Simulation summary

crystal & space group & case & theory & remark & result & experimental value \\
\hline
2H-aluminium nitride(10-10) surface & - & 8.1-Å-thick slab & PBEsol & - & electron affinity χ 3.13 eV & AlN (wurtzite, P63mc): electron affinity = 1.9 eV (298 K) \\
monoclinic ordered MgSi0.5Ge0.5N2 & #7 & - & revPBE & doubtful: it includes the strain energy of another functional's geometry & energy relative to the composition-weighted average of MgGeN2 and MgSiN2 in their Pna21 forms 4.940 meV per atom & - \\
trigonal lanthanum yttriate & #164 & - & r2SCAN & - & theoretical largest eigenvalue gap in the neighborhood of the Fermi level 4.413 eV; theoretical energy gap between occupied and unoccupied states 4.413 eV & - \\
orthorhombic Co9Cu(010) surface & #38 & 6.3-Å-thick slab & LDA & - & density of states within about 0.2 eV of the Fermi energy 1.237 states/eV per atom; spin polarisation near the Fermi level -79.07 %; maximum local spin moment 1.850 μ_B & - \\
zinc-blende cadmium(II) telluride & #216 & neutral Te vacancy defect, 32-atom cell, Cd-rich growth conditions & WC & - & energy of formation 2.18 eV & - \\
monoclinic Zr2TiNbN4 & #12 & - & PBE & - & separation of the closest pair of atoms 2.165 angstrom & - \\
3C-carborundum(110) surface & - & 6.2 Å thick hydrogen-passivated film & PET-OMat-S+D3(BJ) (machine-learned potential) & - & surface energy referenced to the bulk and molecular H2 0.104 J/m^2 & - \\
α-caesium chloride & - & - & PBEsol & - & atomic volume 33.7 Å3/atom & volume = 34.84 Å³/atom (diffraction) \\
monoclinic ordered Mg0.8Zn0.2O(100) surface & #12 & 17.2-Å-thick slab & PBEsol & - & electron affinity χ 4.01 eV & - \\
monoclinic SnSi5 & #11 & - & PET-MAD-S 1.6 (machine-learned potential) & - & bulk modulus K 77 GPa & - \\
trigonal ordered Hf1.5Zr0.5NbN3 & #156 & - & PBEsol & - & density of states within about 0.4 eV of the Fermi energy 0.336 states/eV per atom & - \\
monoclinic ZnPS3 & #12 & two-dimensional crystal, 2-layer & rev-vdW-DF2 & - & energy of cleavage 0.30 J/m^2 & - \\
trigonal InGaAlAs3(11-20) surface & #156 & 4.1-Å-thick slab & HSE06@PBE & - & ionisation energy 5.68 eV & - \\
monoclinic Pb4SnSe4Te & #8 & neutral Te on the Se site (site 3 of 4), 30-atom supercell, elemental reference states & PBEsol & - & energy of formation 0.45 eV & - \\
rhombohedral PdNi(11-20) surface & #166 & 9.4-Å-thick slab & PBE & - & density of states within about 0.2 eV of the Fermi energy 1.678 states/eV per atom; spin polarisation near the Fermi level -82.96 %; maximum local spin moment 0.896 μ_B & - \\
α-germanium monotelluride(11-20) surface & - & 6.2-Å-thick slab & PET-OMAD-S (machine-learned potential) & - & γ_surf 0.51 J/m^2 & - \\